DFT results

r2SCAN predicts that Tc$_2$TiSi$_6$ (I4/mmm) has an energy of formation of -0.43 eV/atom.
r²SCAN+rVV10 predicts that CdCs$_4$P$_2$ (C2/m) has a net moment of 0.00 μB/atom.
r²SCAN+rVV10, for the best-conducting or the mean polarisation gives SnCuIrMg (F-43m) an energy of the lowest plasmon for the best-conducting or the mean polarisation of 17.86 eV.
r2SCAN gives Na$_6$MgCH$_4$I$_8$ (F-43m) a volume of 28.3 Å³/atom.
r²SCAN+rVV10 predicts that Hg$_3$Sc$_3$CN (P3m1) has a net moment of 0.00 μB/atom.
HSE06 predicts that SnSr$_3$SeS$_3$ (Cm) has a computed least direct gap of 1.27 eV, a computed band gap with spin-orbit coupling of 1.18 eV, a density of 4.10 g/cm³ and an energy above competing phases of 15 meV/atom.
r²SCAN+rVV10 predicts that SeO$_2$ (P4$_1$) has a computed band gap of 3.78 eV.
DD-RSH-CAM with spin-orbit coupling gives InTlCl$_2$ (Amm2) a computed band gap of 2.11 eV.
r2SCAN predicts that Mo3Ru2Rh4B6 (P1) has a density of 9.79 g/cm³, a cohesive energy of 6.23 eV/atom and a states at Fermi level of 0.352 per eV per atom.
r2SCAN predicts that Cu$_3$BaTeS$_2$ (Ama2) has an energy of formation of -0.79 eV/atom.
When NiKF3 (Pm-3m) is measured, the bulk modulus is 85.1 GPa (adiabatic). r²SCAN+U, Reuss's bound at 300 K predicts that perovskite NiKF$_3$ (Pm-3m) has a Reuss bulk modulus at 300 K by r2SCAN+U of 82.5 GPa.
PET-OMAD gives TcSb (P6$_3$/mmc) a rise of pressure for each kelvin at fixed volume and 300 K by a learned potential of 2.55 MPa/K.
the Bethe-Salpeter equation (on r²SCAN's bands) gives RbF$_2$ (I4/mmm) a binding energy of the lowest singlet exciton by the Bethe-Salpeter equation of 3.207 eV and a height of the lowest singlet exciton above the lowest triplet of 1534.8 meV.
r2SCAN predicts that SrZnGeO4 (I-4) has an electronic permittivity of 3.19, a lowest optical vibration at Γ of 138 cm⁻¹, a highest vibration at Γ, with the longitudinal shift of 802 cm⁻¹ and a mean frequency of the polar vibrations of 187 cm⁻¹.
r²SCAN+rVV10 with independent particles and G0W0's gap, where absorption reaches 1 per μm predicts that LiGeBr3 (R-3) (gap: G0W0, wavelength: 589, thickness: 500) has a photon energy at which absorption reaches 1 per μm of 4.65 eV.
r²SCAN+rVV10, averaged at 300 K gives Tl2SrO2 (R-3m) a mean hole mass of 0.86 mₑ.
r²SCAN, from the optical spectrum gives Ni$_2$BaSi$_2$ (I4/mmm) a plasma energy of the free electrons of 4.87 eV.
vdW-DF-cx gives Li$_2$TeCl$_6$ (P-31m) an energy of formation of -1.31 eV/atom.
G0W0 from r²SCAN (with r²SCAN's spin-orbit coupling added) predicts that tetragonal BiOI (P4/nmm) has a computed excess of the least direct gap over the band gap by G0W0 with spin-orbit coupling of 0.06 eV.
r2SCAN gives TlCs$_2$AsTe (C2/m) a volume of 45.1 Å³/atom.
an independent-particle absorption spectrum (r²SCAN, shifted to HSE06's gap) gives K2S2O7 (C2/m) an electronic permittivity by independent particles of 2.24, a Abbe number of 77.1, a spread of the onset of absorption between polarisations of 0.17 eV and a computed height of the onset of absorption above the band gap of 0.56 eV.
r2SCAN gives TiCuKTe$_3$ (C222$_1$) a computed Kane energy of the transition across the least direct gap of 0.32 eV.
r2SCAN predicts that Hf2Nb5Ag (P4/mmm) has an energy of formation of -0.01 eV/atom.
r2SCAN gives LuLaF$_6$ (P-6) an electronic permittivity by r2SCAN of 2.43.
r2SCAN predicts that BiNaRb$_2$F$_6$ (P2$_1$/c) has a net moment of 0.00 μB/atom.
r2SCAN predicts that MgLiSCl (Pmc2$_1$) has a density of 1.88 g/cm³, an energy above competing phases of 39 meV/atom and a cohesive energy of 3.72 eV/atom.
r²SCAN+rVV10 predicts that In$_2$CaTe (P4/mmm) has a share of sunlight that a flat surface absorbs of 34 %, a plasmonic quality −ε1/ε2 at 633 nm of 0.33, a reflectance at 633 nm of 64 %, a transmittance of daylight through a film 10 nm thick of 35 % and a contrast of the reflectance between polarisations at 633 nm of 26 points.
r2SCAN predicts that MgY$_2$Si$_2$ (P4/mbm) has a density of 3.94 g/cm³, an energy above competing phases of -66 meV/atom, a cohesive energy of 4.64 eV/atom and a states at Fermi level of 0.29 per eV per atom.
HSE06+D3 gives HOF (P2$_1$2$_1$2$_1$) an energy of formation of -0.45 eV/atom.
r²SCAN+rVV10 predicts that BeThGe (P6$_3$/mmc) (wavelength: 633, thickness: 10) has a chroma C* of 6, a share of sunlight that a flat surface absorbs of 47 %, a transmittance of daylight through a film 10 nm thick of 24 %, a width of the hyperbolic range of photon energy of 0.00 eV and a contrast of the reflectance between polarisations at 633 nm of 1 points.
optB86b-vdW gives NaSbS$_2$ (Pm) a net moment of 0.00 μB/atom.
optB86b-vdW predicts that SnHfN$_2$ (R3m) has a volume of 14.9 Å³/atom.